First-principles data

r2SCAN+rVV10 gives TiNbSe3Te [P3m1] a lattice parameter a of 3.536 Å, a unit-cell parameter c of 12.93 Å, a mass density of 5.994 g cm⁻³, a mean NN distance of 2.622 Å, a d_min(Nb–first shell) of 2.587 Å and a longest center-to-vertex distance in the Nb coordination polyhedron of 2.803 Å.

GGA-PBE gives BaNi2P2 [I4/mmm] (+1% biaxial strain in the (001) plane) a lattice strain perpendicular to the (001) planes of -1.084 %.

TPSS gives Cd3PSb [P3m1] (P = 2 GPa) an electronic density of states near the Fermi level (within about 0.2 eV) of 0.256 states/eV per atom.

GGA-PBEsol predicts that Ga3In2P5 [R3m] has an electron effective mass m* of 0.11 m₀.

GGA-PBEsol gives CdLi3Na3Br8 [C2/m] (under biaxial strain of +0.75% in the (100) plane) a strain-induced change in total energy of 0.351 meV per atom and a mean in-plane normal stress in the tension-positive convention of 0.300 GPa.

r2SCAN meta-GGA predicts that BaSb2O6 [P-31m] (+2.4% biaxial strain in the (0001) plane) has a volume of 16.2 Å^3/atom. When unstrained BaSb2O6 (P-31m) is measured, the volume is 15.59 Å³/atom (294 K, diffraction).

GGA-PBE predicts that Al6Ni2Co [I4/mmm] has a computed bandgap energy of 0.00 eV.

DFT-LDA predicts that a 2D form of CdSiS3 has a formation energy per atom of -0.39 eV per atom.

DFT-LDA gives SiGe5Sb8 [Pm] an electronic density of states near the Fermi level (within about 0.4 eV) of 0.296 states/eV per atom.

GGA-PBE gives Al3Cu3Co2 [P-6m2] an electronic density of states near the Fermi level (within about 0.2 eV) of 0.667 states/eV per atom, a spin polarization P close to the Fermi level of -3.85 % and a largest on-site spin moment of 0.158 Bohr magnetons.

vdW-DF-C09 predicts that ScLaB2O6 [R-3] has a volume of 11.7 Å^3/atom.

GGA-PBE gives Co6MgGe3Si3 [P-6m2] (P = 3 GPa) a volume of 12.4 Å^3/atom.

GGA-PBE predicts that AlGa2ScO6 [R3] (under biaxial strain of -2.25% in the (0001) plane) has an electron effective mass m* of 0.40 m₀.

GGA-PBEsol predicts that Cd3ZnBe2S6 [P1] has an orientationally averaged effective hole mass (harmonic average) of 0.428 m₀.

GFN1-xTB (tight binding) predicts that a 2D form of MoS2 (uniaxial strain of -1.6% in the sheet plane, transverse to the shortest primitive vector) has a strain-induced change in total energy of 2.023 meV per atom and a uniaxial stress (tension positive) of -1.327 N/m.

GGA-PBE predicts that GaSrLi3Te4 [P-43m] (remark: doubtful) has an average high-frequency dielectric constant of 6.123 and a n∞ (orientational average) of 2.474.

GGA-PBEsol predicts that Hg2PI [R3m] has an electronic density of states near the Fermi level (within about 0.2 eV) of 0.067 states/eV per atom.

GGA-PBEsol gives GaLiSTe [Fmmm] (P = 1 GPa) an electronic density of states near the Fermi level (within about 0.2 eV) of 0.421 states/eV per atom.

r2SCAN meta-GGA predicts that Sb2I2F11 [C2] has a computed bandgap energy of 0.00 eV.

r2SCAN meta-GGA gives YSc2N3 [Immm] a computed bandgap energy of 0.42 eV.

PBE+D3(BJ) predicts that L-SbOF [Pnma] (remark: without LO-TO splitting) has a maximum zone-center phonon frequency (no LO-TO splitting) of 593 cm^-1.

r2SCAN meta-GGA predicts that Mo2TiHf [P2/m] (P = 4.5 GPa) has an electronic density of states near the Fermi level (within about 0.2 eV) of 1.009 states/eV per atom.

GGA-PBEsol predicts that β-Si3N4 [P63/m] (at 8 GPa) has a lattice parameter a of 7.545 Å, a unit-cell parameter c of 2.884 Å, a mass density of 3.277 g cm⁻³, a mean NN distance of 1.719 Å, a d_min(Si–first shell) of 1.717 Å and a longest center-to-vertex distance in the Si coordination polyhedron of 1.725 Å. Experiment gives Si3N4 (β, P63/m) at ambient pressure a = 7.602, c = 2.907 Å and a density of 3.1 g/cm³ (ceramic, hot-pressed).

GGA-PBE predicts that Na2O [Pn-3m] has a volume of 21.5 Å^3/atom. Experiment gives Na2O (Fm-3m) a volume of 14.25 Å³/atom (diffraction).